Computed values

According to HSE12s, IrSi (#14) has a cell volume per atom of 13 Å³ per atom. Measurements on IrSi (Pnma) find a volume of 13.99 Å³/atom (diffraction).
At the GGA-PBEsol level, Al3CuNi2 (#156) (on the lattice of Ni2AgAl3) shows a C33 of 208.5 GPa, a C44 of 42.89 GPa, an isotropic Poisson ratio (VRH) of 0.309, an isotropic aggregate VP of 5.300 km/s, a transverse sound velocity vt of the polycrystalline aggregate of 2.787 km/s and a Debye temperature from elastic wave velocities of 387.6 K.
At the PET-OMat-S (machine-learned potential) level, BiGaPt2Hf2 (#31) shows a cell volume per atom of 21 Å³ per atom.
At the MACE-MPA-0 (machine-learned potential) level, Mg2CdHg3O6 (C2/m) shows a formation energy per atom of -1.4 eV/atom.
At the HSE06+D3(BJ) level, NbS2 (#166) shows a cell volume per atom of 18 Å³ per atom.
According to HSE, MgPb2Se3 (#71) (+2% biaxial strain in the (001) plane) has a calculated energy gap of 1.2 eV.
At the r²SCAN level, Al3InP3Sb (#25) (+1% uniaxial strain along [001]) shows a lattice constant a of 4.051 angstrom, a cell length b of 4.052 angstrom, a unit-cell parameter c of 11.63 angstrom, a ρ_calc of 3.571 g/cm^3, an average distance from each atom to its closest neighbor of 2.451 angstrom and a shortest Al–neighbor distance in the first coordination shell of 2.400 angstrom.
At the GGA-PBEsol level, Al3CuCo3W (#99) shows a total magnetic moment per atom of 0.4 Bohr magnetons per atom.
At the rSCAN level, LiGe2 (R-3m) shows a DOS within ~0.2 eV of EF of 0.316 states/eV per atom and a ⟨vF⟩ of 7.234 10⁵ m/s.
According to LDA+U, TiBr2Cl (#40) has a DOS within ~0.2 eV of EF of 1.097 states/eV per atom, a spin polarization ratio near the Fermi energy of 55.50 % and a maximum local spin moment of 0.219 Bohr magnetons.
At the MACE-MPA-0 (machine-learned potential) level, NbTaO5 (#8) (+4.5% shear strain between [001] and [010]) shows an elastic strain energy of 3.138 meV atom⁻¹ and a shear stress of 1.175 GPa.
According to r2SCAN+SOC, RuCaSr2O6 (#87) (-2.4% biaxial strain in the (001) plane) has a total magnetic moment per atom of 0.2 Bohr magnetons per atom.
At the PET-OMat-S (machine-learned potential) level, SnNa2MgS4 (#82) (remark: doubtful: it relaxed to a cell whose proportions differ from the given one's by over 8%) shows a VRH shear modulus G of 9.13 GPa, a polycrystalline Young's modulus (Hill) of 24.74 GPa, a C11 of 51.49 GPa, a C12 of 24.74 GPa, a C13 of 27.14 GPa and a C33 of 25.47 GPa.
At the GFN1-xTB (tight binding) level, InB3N4 (#38) (-0.75% biaxial strain in the (010) plane) (remark: doubtful: it relaxed to a cell whose proportions differ from the given one's by over 8%) shows an elastic strain energy of 2.031 meV atom⁻¹ and a mean in-plane normal stress in the tension-positive convention of -3.645 GPa.
According to r2SCAN+SOC, GaSc (#62) has a cell volume per atom of 20 Å³ per atom. In the lab, GaSc (Cmcm) shows a volume of 19.98 Å³/atom (diffraction).
At the PBEsol+SOC level, MnAs2O6 (#162) (spins up-up-down) shows a maximum local spin moment of 4.481 Bohr magnetons, a largest orbital moment magnitude on any atom of 0.001 Bohr magnetons and a relative total energy (ferromagnetic start = 0) of -13.01 meV per Mn atom.
At the r²SCAN level, Cu3K2RbAs2 (#166) shows a formation energy per atom of -0.4 eV/atom.
At the r²SCAN level, CrCa2P3 (#2) (-1% biaxial strain in the (001) plane) shows a DOS within ~0.4 eV of EF of 0.387 states/eV per atom, an elastic strain energy of 1.065 meV atom⁻¹ and a mean in-plane normal stress in the tension-positive convention of -0.832 GPa.
According to MS-PBEl, Mn2LaGeSi (#107) (+0.5% biaxial strain in the (001) plane) has a total magnetic moment per atom of 0.9 Bohr magnetons per atom.
According to LDA, TlPbI2Br (Pmmm) (at 2 GPa) has an electron effective mass of 0.51 m_0.
At the LDA level, Ga2TeS (#123) shows a DOS within ~0.2 eV of EF of 0.355 states/eV per atom and a ⟨vF⟩ of 8.851 10⁵ m/s.
At the r2SCAN+D3(BJ) level, Ba3O (#67) shows a formation energy per atom of -1.3 eV/atom.
According to PET-OMat-S (machine-learned potential), Ni3Co3FeMn (#99) (+1.2% biaxial strain in the (001) plane) has a cell volume per atom of 11 Å³ per atom.
According to MN12-SX, Pb4SSe2Te (#69) has a median optical transition energy of 3.228 eV.
At the MACE-MPA-0 (machine-learned potential) level, CdCo2Mg (#123) (remark: not the ground state) shows a cell volume per atom of 15 Å³ per atom.
At the PET-OMat-S (machine-learned potential) level, B27 TiSi shows a cell volume per atom of 15 Å³ per atom.
At the SCAN level, AlAsSSe3 (P1) (remark: doubtful: it includes the strain energy of another functional's geometry) shows a formation energy per atom of -0.4 eV/atom.
At the r2SCAN+D3(BJ) level, Nb3Se2 (#139) (+2% biaxial strain in the (001) plane) shows an out-of-plane strain normal to (001) of -1.065 %.
At the GGA-PBEsol level, Pb2Al2O5 (Immm) shows a cell volume per atom of 20 Å³ per atom.
According to r²SCAN, LaB6 (#123) (on the lattice of PuB6) has a C33 of 529.9 GPa, a C44 of 107.9 GPa, an isotropic Poisson ratio (VRH) of 0.198, an isotropic aggregate VP of 9.084 km/s, a transverse sound velocity vt of the polycrystalline aggregate of 5.572 km/s and a Debye temperature from elastic wave velocities of 851.6 K. Experimentally, unstrained LaB6 (Pm-3m) has a Poisson's ratio of 0.2 and a Debye temperature of 491 K (single crystal, overall value for both sublattices, single-crystal X-ray diffraction).
According to PET-OMat-S (machine-learned potential), IrMn2 (#12) has a cell volume per atom of 12 Å³ per atom.
At the r²SCAN level, Sn3Ge3Pb2 (#160) shows a ρ_calc of 6.408 g/cm^3, an average distance from each atom to its closest neighbor of 2.655 angstrom, a lattice constant a of 4.487 angstrom, a unit-cell parameter c of 44.08 angstrom and an average distance from the Pb site to its 4 nearest neighbors of 2.795 angstrom.